rVV10 gives PbO (P4/nmm, #129) a calculated band gap of 1.20 eV. Measurements on PbO (P4/nmm) find a band gap of 1.9 eV (tetragonal alpha-PbO, optical measurement). DFT (PBEsol) predicts that ScTlS2 (P6_3/mmc, #194) (under biaxial strain of +2% in the (10-10) plane, other dimensions fixed) has a calculated band gap of 0.79 eV. In the lab, unstrained ScTlS2 (P63/mmc) shows a band gap of 1.51 eV (optical). rev-vdW-DF2 predicts that ordered SnSe0.5Te1.5 (P-6m2, #187) (at the lattice parameters of Mo2SeTe3) has a calculated band gap of 0.00 eV. PBE0@PBE predicts that collinsite (Ca2MgH4P2O10) has a calculated band gap of 8.30 eV. PBE+D3 predicts that LaLuO3 (P3m1) has a calculated band gap of 4.11 eV. Measurements on LaLuO3 (Pnma) find an optical gap of 5.6 eV (at an unstated temperature, on a single crystal). r2SCAN+rVV10 gives InB3N2P2 (P3m1, #156) a calculated band gap of 0.00 eV. PBEsol0 predicts that PbTi2SiO8 (P3m1, #156) (1 GPa) has a calculated band gap of 4.10 eV. DFT (r2SCAN) predicts that alpha-AlAsO4 ([0001] axis strained uniaxially by +1.6%) has a calculated band gap of 4.39 eV. revTPSS predicts that TiV3Co4Si4 (Pm, #6) ([100] axis strained uniaxially by -0.8%) has a calculated band gap of 0.00 eV. GW (G₀W₀@PBE) predicts that LiZnP (F-43m) (+1% uniaxial strain along [001], other dimensions held) has a calculated band gap of 1.75 eV. In the lab, unstrained LiZnP (F-43m) shows a band gap of 2.12 eV (95 K). rSCAN predicts that CsCl-type RbCl (+1.2% (110) biaxial strain) has a calculated band gap of 5.67 eV. Experiment gives unstrained RbCl (NaCl structure, Fm-3m) a band gap of 8.35 eV. HSE06@PBE gives In3GaSe4 (P3m1) (+0.5% biaxial strain in the (0001) plane) a calculated band gap of 0.81 eV.